Computed values

MACE-MPA-0 (machine-learned potential) predicts that rock-salt LaSb (space group Fm-3m) has a longitudinal wave velocity of the polycrystalline aggregate of 3.869 km/s, an aggregate shear-wave velocity V$_{S}$ of 2.267 km/s and a Debye temperature derived from elastic moduli of 228.0 K. Measurements on it find a Debye temperature of 211 K. rigid-ion Morse (force field) predicts that cuprite Cu$_{2}$O (at a pressure of 15 GPa) has a mean atomic volume of 11.8 A^3/atom. When Cu2O (Pn-3m) at ambient pressure is measured, the volume is 12.97 Å³/atom (diffraction).